Simulation summary

KNaFeF4 (I4mm), +1% uniaxial strain along [001] by GGA-PBEsol → maximum local spin moment 3.244 μB, E(ε) − E(0) 0.324 meV atom⁻¹, uniaxial stress (tension positive) 0.704 GPa
iridium, at p = 10 GPa by r²SCAN → volume 14 Å³ per atom; vs expt.: Ir (Fm-3m) at ambient pressure: volume = 14.15 Å³/atom (diffraction)
ordered Al₀.₂₅In₀.₇₅P (P4̄3m, #215) by GGA-PBEsol → VRH shear modulus G 34.74 GPa, E_VRH 89.68 GPa, elastic modulus C11 101.6 GPa, elastic modulus C12 56.27 GPa, elastic modulus C44 46.23 GPa
MoPAs (Cmc21) by LDA → electronic DOS in a window of about ±0.2 eV centered on the Fermi energy 0.178 states/eV per atom
MnTe (P63/mmc), +1.2% biaxial strain in the (0001) plane by TPSS → avg. Fermi velocity vF 3.251 10⁵ m/s, maximum local spin moment 3.890 μB; vs expt.: MnTe (P63/mmc): ordered moment = 4.62 μB (for Mn, at 2 K, by neutron diffraction, on a single crystal)
Y₂HfZrO₇ (Cm, #8), using the Y₂HfGeO₇ cell parameters by GGA-PBE (remark: doubtful) → mh* (harmonic average over directions) 1.862 m_e
ilmenite NiTiO3 (R-3) by PET-OMat-S (machine-learned potential) → volume 10 Å³ per atom; vs expt.: volume = 10.11 Å³/atom (diffraction)
ScGaO₃ (C2/m, #12) by GGA-PBEsol → mass per unit volume 4.611 g/cc, mean NN distance 1.887 Å, cell parameter a 12.79 Å, lattice parameter b 3.161 Å, c-axis length 5.936 Å, conventional unit-cell parameter β 102.4 °
Ta2WC3 (C2/m) by revPBE → electronic DOS in a window of about ±0.4 eV centered on the Fermi energy 0.360 states/eV per atom
B1 gallium nitride by PET-OMat-S (machine-learned potential) → incompressibility 209 GPa; vs expt.: bulk modulus = 208 GPa (rock salt, high-pressure phase, bulk sample, high-pressure X-ray diffraction)
FeNi2Ge (P4/mmm), +1% biaxial strain in the (001) plane by GGA-PBE (remark: not the ground state) → electronic DOS in a window of about ±0.2 eV centered on the Fermi energy 0.793 states/eV per atom, avg. Fermi velocity vF 2.206 10⁵ m/s, spin polarisation near the Fermi level -50.38 %, maximum local spin moment 2.238 μB, E(ε) − E(0) 1.843 meV atom⁻¹, mean in-plane stress (negative in compression) 2.535 GPa
BaCdF₂Cl₂ (R3̄m, #166) by PBE+D4 → volume 25 Å³ per atom
GaBAs2 (R3m), +2% biaxial strain in the (10-10) plane, other dimensions held by CHGNet 0.3.0 (machine-learned potential) (remark: without LO-TO splitting) → ω_max(Γ) 462 cm^-1
GaAl6BN8 (P-42m) by PET-OMAD-S (machine-learned potential) → volume 10 Å³ per atom
RuCoNi (I4mm, #107) by GGA-PBE → mass per unit volume 10.20 g/cc, mean NN distance 2.516 Å, cell parameter a 2.583 Å, c-axis length 10.67 Å, Ru-site bond length averaged over the 12 nearest neighbours 2.574 Å
W3MoS4Se4 (Pm), -0.75% uniaxial strain along [010] by GFN1-xTB (tight binding) → volume 18 Å³ per atom